DFT results

PBEsol run on tetragonal TiZrCa₂O₆ in No. 123, at the lattice parameters of Pb₂ZrTiO₆ finished: calculated band-gap energy = 2.3 eV
PBEsol run on VSnSe4 in P-3m1 finished: density of states within about 0.2 eV of the Fermi energy = 0.433 states/eV per atom, spin polarisation of the electronic states near the Fermi level = 67.59 %, maximum spin magnetic moment on a single atom = 1.247 μ_B
PBE+D3(BJ) run on trigonal SnZrHfS₆ in No. 156, +2.25% equibiaxial strain in (0001) finished: lattice constant a = 3.714 Å, cell length c = 17.07 Å, density = 4.729 g cm⁻³, avg. NN distance rNN = 2.576 Å, shortest center-to-vertex distance in the Hf coordination polyhedron = 2.561 Å, maximum distance from Hf to its first-shell neighbors = 2.561 Å
HSE06@PBE run on Tl2Ga2Se3Te in P3m1 (remark: doubtful: the step to a band edge, which was taken from another method's bands, may not hold here) finished: calculated band-gap energy = 0.0 eV
PBE+D3(BJ) run on trigonal AgHgBrI in No. 156, pressure: 6 GPa finished: density = 8.610 g cm⁻³, avg. NN distance rNN = 2.814 Å, shortest center-to-vertex distance in the Hg coordination polyhedron = 2.813 Å, ΔV/V0 = -16.01 %
PBEsol run on PdPtBr4 in Pc (remark: doubtful) finished: electron band mass = 0.72 m_e
r2SCAN run on β-diplatinum silicide, under uniaxial strain of +2.4% in the [0001] direction finished: cell volume per atom = 15 A^3/atom; vs experiment: unstrained Pt2Si (I4/mmm): volume = 15.49 Å³/atom (diffraction)
LDA run on rhombohedral CoRuSi₄ in No. 166, pressure: 5 GPa finished: calculated band-gap energy = 0.0 eV
PBE run on hexagonal Rh₃W in No. 194, +2% equibiaxial strain in (0001) finished: strain along the (0001) plane normal = -1.411 %
PBE run on CaTiO3 in P4mm finished: mean high-frequency relative permittivity = 5.531, static refractive index n(0) averaged over directions = 2.352, birefringence Δn (ne − no) = -0.110; vs experiment: CaTiO3 (Pnma): electronic permittivity = 6 (300 K); CaTiO3 (perovskite, Pnma): refractive index = 2.34 (mean index), size of the birefringence = 0.017 (at 589 nm)
LDA run on rhombohedral sodium indate (NaInO₂) in No. 166 finished: calculated band-gap energy = 1.9 eV; vs experiment: band gap = 3.9 eV (powder)
r2SCAN+rVV10 run on tetragonal NbAlPbLaO₆ in No. 131 finished: density of states within about 0.4 eV of the Fermi energy = 0.295 states/eV per atom, energy per atom referenced to the F-43m atomic arrangement = 9.187 meV per atom
PET-OMAD-S (machine-learned potential) run on rhombohedral thallium bismuth sulfide (TlBiS₂) in No. 166, pressure: 2 GPa finished: cell volume per atom = 25 A^3/atom; vs experiment: TlBiS2 (R-3m) at ambient pressure: volume = 26.59 Å³/atom (295 K, diffraction)
HSE06 run on double perovskite NbScBa₂O₆ in No. 225, -1.6% equibiaxial strain in (001) finished: calculated min. direct gap = 4.227 eV
HSE06@PBE run on triclinic SrH₄As₂O₈ in No. 2 finished: calculated min. direct gap = 5.748 eV
MACE-MPA-0+D3(BJ) (machine-learned potential) run on hexagonal silica (SiO₂) in No. 180 finished: structural energy difference relative to the Imma form = -28.59 meV per atom